Computed values

PBE0-1/3 run on KNbO3 (P4mm) finished: theoretical widest DOS gap near the Fermi level EF = 4.511 eV, theoretical gap between the highest occupied and lowest unoccupied levels = 4.511 eV
MS-B86bl run on zircon scandium orthovanadate finished: theoretical widest DOS gap near the Fermi level EF = 2.974 eV, theoretical gap between the highest occupied and lowest unoccupied levels = 2.974 eV [measured: optical gap = 3.49 eV (77 K, lowest band of the luminescence excitation spectrum)]
r²SCAN run on germanium(IV) sulfide (GeS₂) (I4̄2d), Ir substitutional on Ge (Ir(Ge)), 10% Ir doping finished: theoretical widest DOS gap near the Fermi level EF = 0.491 eV, theoretical gap between the highest occupied and lowest unoccupied levels = 0.000 eV [measured: undoped GeS2 (amorphous): optical gap = 3.07 eV (298 K, Tauc gap)]
WC run on GaAl₃As₄ (R3m), neutral vacant As site (Va(As)) (site 8 of 8), 48-atom simulation cell (remark: doubtful: the moment doesn't fit the electron count, so bands are partly filled on this k-mesh) finished: theoretical widest DOS gap near the Fermi level EF = 0.355 eV, theoretical gap between the highest occupied and lowest unoccupied levels = 0.000 eV [measured: undoped Ga0.25Al0.75As (alloy, F-43m): band gap = 2.0 eV (300 K, indirect, Schottky barrier photoresponse)]
GW (G₀W₀@r2SCAN) run on silicon dioxide (SiO₂) (P2₁2₁2₁), Li substitutional on Si (Li(Si)) (site 1 of 2), 1/8 substitution finished: theoretical widest DOS gap near the Fermi level EF = 3.738 eV, theoretical gap between the highest occupied and lowest unoccupied levels = 2.194 eV [measured: undoped SiO2 (amorphous, fused silica): band gap = 8.9 eV]
r2SCAN+rVV10 run on B₆P₅Sb (Cm), S substitutional on P (S(P)) (site 4 of 5), 1/10 substitution finished: theoretical widest DOS gap near the Fermi level EF = 0.469 eV, theoretical gap between the highest occupied and lowest unoccupied levels = 0.000 eV
rVV10 run on ScTeI (P3m1) finished: theoretical widest DOS gap near the Fermi level EF = 1.211 eV, theoretical gap between the highest occupied and lowest unoccupied levels = 1.211 eV
HSE run on α-copper(II) orthovanadate (P1̄), Au substitutional on Cu (Au(Cu)) (4-fold site), 1/6 substitution finished: theoretical widest DOS gap near the Fermi level EF = 2.116 eV, theoretical gap between the highest occupied and lowest unoccupied levels = 0.419 eV, cell spin magnetic moment = 4 μB, largest atomic spin magnetic moment = 0.754 μB [measured: undoped Cu3V2O8 (P-1): band gap = 2.18 eV (powder, diffuse reflectance)]